Calculated properties

formula; symmetry; case; theory; remark; result; lab value
monoclinic Ir4P4ScTa2Y; Pm, no. 6; -; PET-OMAD-S (machine-learned potential); -; E_form -0.72 eV/atom; -
rhombohedral ordered GeS0.2Se0.6Te0.2; R3m, no. 160; -; r2SCAN; -; volume per atom 24.0 A^3/atom; -
triclinic AlAs4Ga3In2Sb2; P1, no. 1; -; HSE06; -; volume per atom 26.6 A^3/atom; -
tetragonal Br4Cu2Zn; I-42m, no. 121; -; HSE06; -; E_form -0.79 eV/atom; -
rhombohedral AuBaPd2 (10-10); R-3m, no. 166; 4.0 Å thin film; MS-B86bl; doubtful: it includes the strain energy of another functional's geometry; surface energy σ 0.92 J/m^2; -
monoclinic FeNi2Pt2Si2; C2/m, no. 12; -; r2SCAN; -; E_form -0.44 eV/atom; -
monoclinic AsIn6P2Sb3; Pm, no. 6; Te on the Sb site (site 3 of 3), 1/6 substitution; HSE06; -; calculated electronic gap between occupied and empty levels 0.000 eV; -
Zr4Co3NiGe4; I-42m; -; PBEsol; -; E_form -0.76 eV/atom; -
monoclinic ordered Cd0.4Zn0.6S0.2Se0.8; C2, no. 5; -; HSE06; -; calculated minimum direct band gap 2.038 eV; -
Fe3Ge; Pm-3m; -; r2SCAN; -; "average DOS within approximately ±0.4 eV of the Fermi level 0.452 states/eV per atom; electron spin polarization in an energy window around EF -5.41 %; highest spin moment of any atom 2.745 Bohr magnetons"; ordered moment = 2.2 μB (for Fe, magnetization and Mossbauer spectroscopy)
orthorhombic Al2BInP4; Amm2, no. 38; -; PBEsol; -; "isotropic shear modulus μ (Hill approximation) 47.90 GPa; isotropic Young's modulus in the Voigt–Reuss–Hill (VRH) scheme 121.2 GPa; Poisson's ratio from the Hill-averaged bulk and shear moduli 0.265; empirical-model Hv 7.232 GPa; longitudinal wave velocity of the polycrystalline aggregate 6.757 km/s; polycrystalline transverse sound velocity 3.821 km/s"; -
orthorhombic B3W2; Imm2, no. 44; -; r²SCAN+SOC; doubtful: it includes the strain energy of another functional's geometry; E_form -0.28 eV/atom; -
monoclinic Cr3V4 (010); Cm, no. 8; 7.2 Å thin film; MS-PBEl; -; vacuum work function 3.79 eV; -
Li2PdI6; -; sheet; HISS; -; EA 5.34 eV; -
tetragonal Co4NbTi5 (110); P4/mmm, no. 123; 4.2 Å thin film; PBEsol+DMFT; -; "maximum long-time d-shell magnetic moment in the paramagnetic phase 0.153 Bohr magnetons; maximum equal-time d-shell moment 1.810 Bohr magnetons; quasiparticle mass renormalisation 1.251"; -
orthorhombic AsGa2InSb2 (010); Imm2, no. 44; 12.9 Å thin film; HSE06; -; EA 3.86 eV; -
tetragonal AlPt3; P4/mbm, no. 127; Na on the Al site, 1/8 substitution; rev-vdW-DF2; -; average DOS within approximately ±0.4 eV of the Fermi level 0.612 states/eV per atom; -
tetragonal MoRh2Zn; P4/mmm, no. 123; -; r²SCAN+rVV10; -; "average DOS within approximately ±0.2 eV of the Fermi level 0.576 states/eV per atom; ⟨vF⟩ 5.615 10⁵ m/s"; -
tetragonal LaSiZn (100); I-4m2, no. 119; 6.3 Å thin film; MACE-MPA-0 (machine-learned potential); -; surface energy σ 1.11 J/m^2; -
Na2CrF4; P21/c; O substituting for F (3-fold site), 1 in 16; PBEsol+DMFT; -; "maximum long-time d-shell magnetic moment in the paramagnetic phase 3.923 Bohr magnetons; maximum equal-time d-shell moment 3.959 Bohr magnetons"; -
triclinic O16TiV7; P1, no. 1; -; MACE-MPA-0 (machine-learned potential); -; "isotropic shear modulus μ (Hill approximation) 61.73 GPa; isotropic Young's modulus in the Voigt–Reuss–Hill (VRH) scheme 164.7 GPa; highest zone-center phonon frequency of the computed cell 733.9 cm-1; TiO2–VO2 mixing energy (Pbca endmembers as reference) 2.572 meV atom⁻¹; Poisson's ratio from the Hill-averaged bulk and shear moduli 0.334; longitudinal wave velocity of the polycrystalline aggregate 7.674 km/s"; -
hexagonal Cu2Nb; P63/mmc, no. 194; -; r2SCAN; -; average DOS within approximately ±0.4 eV of the Fermi level 1.052 states/eV per atom; -
Mg5Zr4; -; film, in (101) orientation,, ~8 Å thick ({103} of the parent tetragonal lattice); rev-vdW-DF2; -; average DOS within approximately ±0.2 eV of the Fermi level 1.069 states/eV per atom; -
orthorhombic GaIn2P3; Pmn21, no. 31; -; HSE06; -; "calculated largest gap near EF 1.649 eV; calculated electronic gap between occupied and empty levels 1.649 eV"; -
Cs2AgVS4; Fddd; (010) surface, 13.9 Å film; PBEsol; -; calculated electronic band gap 0.95 eV; -
Sc6Hf3TiN8; Cm; -; MACE-MPA-0 (machine-learned potential); -; "polycrystalline transverse sound velocity 3.459 km/s; Debye temperature from elastic constants 491.2 K"; -
BaGeZn; -; film, in (11-20) orientation,, t ≈ 9 Å, outermost Ba atoms replaced with Ca; PBEsol; -; vacuum work function 3.85 eV; -
rhombohedral AlBN2; R3m, no. 160; neutral Al vacancy, 64-atom supercell, referenced to the pure elements; PBEsol; doubtful; defect formation energy 7.84 eV; -
orthorhombic AlCsSe2 (110); Ama2, no. 40; 13.8 Å thin film; r²SCAN+D4; -; ionisation energy 5.16 eV; -
hexagonal Ga2Mg (0001); P63/mmc, no. 194; 3.4 Å thin film; HISS; -; calculated electronic band gap 0.00 eV; -
trigonal AgSe2Y (10-10); P-3m1, no. 164; 13.9 Å thin film; r2SCAN; -; EA 4.07 eV; -
Al2AsSb; P3m1; -; PET-OMat-S+D3(BJ) (machine-learned potential); -; "elastic constant C44 26.25 GPa; Poisson's ratio from the Hill-averaged bulk and shear moduli 0.283; empirical-model Hv 4.716 GPa; longitudinal wave velocity of the polycrystalline aggregate 5.067 km/s; polycrystalline transverse sound velocity 2.787 km/s; Debye temperature from elastic constants 312.7 K"; -